Task: estimate the r2SCAN result for HfAl (space group P4/mmm, tetragonal) (on the lattice of TiAl) (remark: without LO-TO splitting).
Answer: highest-frequency Γ mode without LO–TO splitting 348 cm-1

Task: estimate the PBE result for GaP (space group P6₃mc, hexagonal) (on the lattice of InP) (remark: without LO-TO splitting).
Answer: highest-frequency Γ mode without LO–TO splitting 264 cm-1
In experiments on unstrained GaP (zinc blende, F-43m), the highest zone-centre phonon is 367 cm⁻¹ (Raman spectroscopy).

Q: What does SevenNet-l3i5 (machine-learned potential) give for NbSF₂ (space group P4/mmm, tetragonal) (remark: without LO-TO splitting)?
A: The highest-frequency Γ mode without LO–TO splitting is 466 cm-1.

Q: What does rigid-ion Morse (force field) give for MgSiO₃ (space group C2/m, monoclinic) (remark: without LO-TO splitting)?
A: The highest-frequency Γ mode without LO–TO splitting is 983 cm-1.
Experimentally, MgSiO3 (R-3) has a highest zone-centre phonon of 802 cm⁻¹ (powder, 293 K, Raman spectroscopy).